Calculated properties

ScI3 [R-3] by hybrid DFT (HSE06) => computed least direct gap 3.29 eV
LiScO2 [I41/amd] by AFQMC on cohesion (with the RPA's size correction) => cohesive energy by AFQMC 6.03 eV per atom, share of the cohesive energy that comes from correlation 31 %
CaAl2Ge2 [P-3m1] by DFT (r2SCAN) => volume 21.5 Å³/atom; vs measured: volume = 21.68 Å³/atom (293 K, diffraction)
B20-type MnGe by DFT (r2SCAN) => mean linear thermal expansion at 300 K in the full quasi-harmonic approximation by r2SCAN 32.5 10⁻⁶/K, share of the positive part of the expansion at 300 K that modes with a negative Grüneisen parameter cancel, by r2SCAN 0.00 %
tetragonal Na3PS4 [P-421c] by DFT (r2SCAN) => density 2.22 g/cm³, energy above competing phases -46 meV/atom, cohesive energy 3.36 eV/atom; vs measured: Na3PS4 (cubic, I-43m): density = 2.2 g/cm³ (approximate value)
Ti6Co7Al17 [Fm-3m], double counting: fixed, bands: pbesol, kelvin: 600 by PBEsol+DMFT at 600 K with a fixed double counting => magnetic ions' share of the states at the poorer edge of the gap by DMFT, taken as 0 if there is no gap or a wide band sets it 0.00 %
Ba3V2O7 [I4/mmm] by r²SCAN+U => tensile strain at the peak stress 6 %, ideal tensile strength along c 4.80 GPa
Ge(SeO3)2 [P21/c] by DFT (r2SCAN) => computed band gap 4.67 eV; vs measured: band gap = 5.27 eV (powder, optical diffuse reflectance)